First-principles data

compound, symmetry, method, remark, calculated electronic band gap [eV], observed
Ca5 Rh3, P6_3/mcm, r2SCAN, -, 0.0, -
Na2In2IrO6, C2/m, HSE06, -, 1.2, -
Ga1 Ni2 O6 Sb1, R3, HSE06, -, 3.1, -
Rb2LaSmO4, P2/m, HSE06, 4f levels left out, 4.7, -
Sr2Pt9Al16, Immm, r2SCAN, -, 0.0, -
As2 Fe1 O7 Zn1, P2_1/c, r2SCAN+U, -, 1.5, -
Cl6 Hg2 Pa1 Tl1, Fm-3m, HSE06, -, 2.4, -
Cr3FeAl2, P4mm, r2SCAN, -, 0.0, -
Mg2NiBr6, C2/m, HSE06, -, 3.7, -
Ag1 As1 Ba1, P-6m2, HSE06, -, 0.3, -
LiMgMoF6, P-31c, HSE06, -, 4.6, -
CrPd9Sn2, P4/mmm, r2SCAN, -, 0.0, -
Ag5 F12 Mg3, P-62m, HSE06, -, 0.0, -
Nb3SeI4Br3, P3m1, HSE06, -, 1.5, -
YSc4S6, Cmcm, HSE06, -, 0.0, -
Ba1 Ca1 O6 Sn2, Pmn2_1, HSE06, -, 3.4, -
O3 Pb1 Ti1, P2/c, r2SCAN, -, 3.1, -
Cl6 Mn1 Rb2 Zn1, Fm-3m, HSE06, -, 3.5, -
Cs2 P2 Ti1, Ibam, HSE06, -, 1.0, -
LiCmCl4, I4_1/a, HSE06, -, 5.8, -
Bi1 Cl6 Cr1, C2, HSE06, -, 3.5, -
La1 Mg1 Sn2, I-42m, r2SCAN, -, 0.0, -
H1 Np1 S1, P-6m2, HSE06, -, 1.0, -
KAcCoO4, P21/m, HSE06, -, 3.2, -
La1 Li2 Np1 O2 Te2, P4mm, HSE06, -, 2.4, -
Ga2 I6 Pb1, R3, HSE06, -, 2.9, -
double perovskite Lu2NiMnO6, -, HSE06, -, 3.1, band gap 1.56 eV (UV-visible absorption)
Ba1 Sr2 Te3, Immm, HSE06, -, 2.4, -
Ba1 O3 Sr1 Zn1, Cmcm, HSE06, -, 3.8, -
Cs1 F12 K2 Mo3, R-3m, HSE06, -, 3.5, -
Co1 Cr1 Pt6, P4/mmm, r2SCAN, -, 0.0, -
C17H12ClNO2, P-1, r2SCAN+rVV10, -, 1.8, -